Formula & Space group & Case & Theory & Remark & Calculated E_gap [eV] & observed \\
\hline
HfYZn2 & P4/mmm & - & GGA-PBEsol & - & 0.00 & - \\
Ge7SSe5Te & R3m & - & MS0 & - & 0.37 & - \\
ZrNi2Si2 & I4/mmm & -0.75% biaxial strain in the (110) plane & HSE12s & - & 0.00 & - \\
HgPb3S6Sn2 & C2/m & - & HISS+SOC & - & 0.65 & - \\
Ti2PtPdGa2 & P-6m2 & at 8 GPa & HSE & - & 0.00 & - \\
beta-cristobalite O2Si & I-42d & +3% uniaxial deformation along [100], cell otherwise fixed & GGA-PBEsol & - & 5.66 & unstrained O2Si (quartz, P3121): band gap = 9.0 eV (approximate) \\
MgCd6Se5Te2 & R3m & - & HSE & - & 0.91 & - \\
CSiSn & Imm2 & - & HSE & - & 0.00 & - \\
CsS2Sc & P6_3/mmc & pressure: 3 GPa & LDA (VWN)+SOC & - & 1.37 & - \\
rocksalt GaTe & Fm-3m & applied [001]–[110] shear of +4.5% & v2-sregTM & - & 0.00 & unstrained GaTe (layered, C2/m): band gap = 1.8 eV (0 K) \\
BaIInO6 & P312 & - & WC & - & 2.40 & - \\
ordered AlW0.5Mo0.5 & Fm-3m & - & HSE & - & 0.00 & - \\
Mo3S2SeTe3 & Cm & at 4 GPa & HSE06+D3(BJ) & - & 0.89 & - \\
fluorite-type O2Sn & - & - & PBEsol+D3(BJ) & - & 0.35 & O2Sn (phase not stated): band gap = 3.5 eV (approximate value, undoped n-type) \\
LaMoO6Ra2 & Fm-3m & under biaxial strain of -1.5% in the (001) plane & PBEsol+U+SOC & - & 0.00 & - \\
SnGeSi4 & P3m1 & -1.6% uniaxial strain along [0001] & HSE & doubtful & 0.25 & - \\
Cu3SnTe4 & I-42m & - & HSE & - & 0.00 & - \\
RuPt & P4/mmm & on the lattice of FePt & HISS & - & 0.00 & - \\
H4SnNI3 & R3 & on the lattice of H4SnNBr3 & GGA-PBEsol & - & 0.00 & - \\
GaAl2N3 & P-3m1 & - & MS2 & - & 3.27 & GaAl2N3 (alloy, P63mc): band gap = 4.87 eV (film, optical transmittance and reflectance) \\
SiTiV & P4/nmm & - & HSE & - & 0.00 & - \\
Cl2ILa & R-3m & - & DD-RSH-CAM & - & 4.72 & - \\
Al2Te3 & Imm2 & - & HSE & - & 1.78 & Al2Te3 (phase not stated): band gap = 2.4 eV \\
B2GaLuO6 & R-3 & - & HSE & - & 6.85 & - \\
Ga4In2PSb5 & P3m1 & +2.4% biaxial strain in the (11-20) plane, other dimensions held & GGA-PBEsol & - & 0.00 & - \\
AlBaSc & P4/nmm & - & HISS & - & 0.00 & - \\
MnRu2Bi & Fm-3m & on the lattice of MnRu2Sb & optB86b-vdW+SOC & - & 0.00 & - \\
ordered Sn0.5Ge0.5 & P-3m1 & - & LDA (VWN) & - & 0.00 & - \\
LiMgRbS2 & I-4m2 & in the CsLiMgS2 lattice & HSE & - & 4.00 & - \\
Na2PRb & Pmmn & in the CsNa2P lattice & PBEsol+D3(BJ) & - & 0.20 & - \\
CN2Nb2V & I4/mmm & in the TiNb2CN2 lattice & r²SCAN+D3(BJ)+SOC & - & 0.00 & - \\
AuBa2Sb & P4/mmm & in the Sr2AuSb lattice & vdW-DF3-opt1 & - & 0.00 & - \\